Calculated properties

* ordered AlP0.75As0.25 (Amm2, No. 38): WC (remark: doubtful: it includes the strain energy of another functional's geometry) heat of formation -0.55 eV/atom
* LiNbO3 (Pnma): GGA-PBE (remark: doubtful: it includes the strain energy of another functional's geometry) heat of formation -2.51 eV/atom [experiment: LiNbO3 (rhombohedral, R3c): formation enthalpy -1342 kJ/mol (powder, 298 K, oxide melt solution calorimetry with thermochemical cycle)]
* ordered PtNi3Ge0.5Si3.5 (Pm, No. 6): r²SCAN heat of formation -0.49 eV/atom
* Sc2BN3 (I4/mmm): GGA-PBE heat of formation -0.79 eV/atom
* Pb4C3Ge (Amm2, No. 38): PBE+D3 (remark: doubtful: it includes the strain energy of another functional's geometry) heat of formation 1.28 eV/atom
* AuLi2AsO4 (P-42m): r²SCAN (remark: doubtful: it includes the strain energy of another functional's geometry) heat of formation -1.42 eV/atom
* NiPdPtCo (Pmmm, No. 47): GGA-PBE heat of formation -0.02 eV/atom
* ZrGeSiN4 (I212121, No. 24): PET-OMAD-S (machine-learned potential) heat of formation -0.93 eV/atom